First-principles data

Crystal & Symmetry & System & Theory & Volume [Å^3/atom] & expt. \\
\hline
SrAu$_2$ & P6/mmm & -0.5% biaxial strain in the (0001) plane & PBE+D3(BJ) & 24.8 & unstrained SrAu2 (Imma): volume 24.15 Å³/atom (diffraction) \\
WTiO4 & I-4m2 & at 20 GPa & PBEsol & 9.9 & - \\
SrPbHf$_2$O$_6$ & P4/nbm & - & PBEsol & 13.5 & - \\
ordered GaTe$_{0.5}$S$_{0.5}$ & Ima2 & - & PBE & 26.6 & - \\
CdHgSeTe & R3m & - & PBE+D3(BJ) & 32.1 & - \\
ordered W$_{0.25}$Mo$_{0.75}$Te$_2$ & Pmm2 & +1% biaxial strain in the (010) plane & r2SCAN+rVV10 & 26.2 & - \\
KYF4 & R-3m & -3.6% uniaxial strain along [11-20] & PBEsol & 15.5 & unstrained KYF4 (P32): volume 16.39 Å³/atom (293 K, diffraction) \\
ordered Ga$_{0.75}$Al$_{0.25}$N & Pm & - & PET-OMAD-S+D3(BJ) (machine-learned potential) & 11.0 & - \\